scandium yttrium aluminum nitride ScYAlN3 [P3m1, No. 156] | PET-OMAD-S (machine-learned potential) | mean atomic volume 11.2 Å³ per atom
GeBiSbSe4 [R3m, No. 160] | DFT-LDA | mean atomic volume 24.9 Å³ per atom
HfZr2NbTi4Si8 [Pmm2] | GGA-PBE | mean atomic volume 16.0 Å³ per atom
zirconium pentatelluride (ZrTe5) [Cmcm, No. 63] | MACE-MPA-0+D3(BJ) (machine-learned potential) | mean atomic volume 32.8 Å³ per atom
fcc copper | GGA-PBEsol | mean atomic volume 11.3 Å³ per atom [observed: volume 11.81 Å³/atom (diffraction)]
wurtzite cadmium sulphide [P63mc, No. 186] | GGA-PBE | mean atomic volume 25.9 Å³ per atom [observed: volume 25.12 Å³/atom (diffraction)]
HfTaZr2Nb4W4 [Pmm2, No. 25] | MACE-MPA-0 (machine-learned potential) | mean atomic volume 19.0 Å³ per atom
ordered Sn0.5Ge0.5O2 [Cmmm, No. 65] | SevenNet-0 (machine-learned potential) | mean atomic volume 11.1 Å³ per atom
MoP4 [C2/c] | GGA-PBEsol | mean atomic volume 15.9 Å³ per atom
Zr4CN3 [R-3m] | GGA-PBE | mean atomic volume 12.4 Å³ per atom
ordered InAs0.5P0.5 [P3m1, No. 156] | WC | mean atomic volume 27.1 Å³ per atom
InAl2N3 [P3m1] | PET-OMat-S (machine-learned potential) | mean atomic volume 12.3 Å³ per atom
L12 MnPt3 | MACE-MPA-0 (machine-learned potential) | mean atomic volume 15.2 Å³ per atom [observed: volume 14.80 Å³/atom (diffraction)]
TaSiC2 [P-4m2, No. 115] | MACE-MPA-0 (machine-learned potential) | mean atomic volume 12.1 Å³ per atom
intermetallic CuNi [P4/mmm, No. 123] | PET-OMat-S (machine-learned potential) | mean atomic volume 11.2 Å³ per atom
GaAl5Sb2As4 [Pmm2, No. 25] | PET-MAD-S 1.6 (machine-learned potential) | mean atomic volume 24.9 Å³ per atom